Benchmark for (N2H6)(H2PO4)2 (P21/c)

### Volume
| source | value | notes |
|---|---|---|
| r²SCAN+rVV10 | 8.24 Å³/atom | calculated |
| measured | 8.64 Å³/atom | diffraction |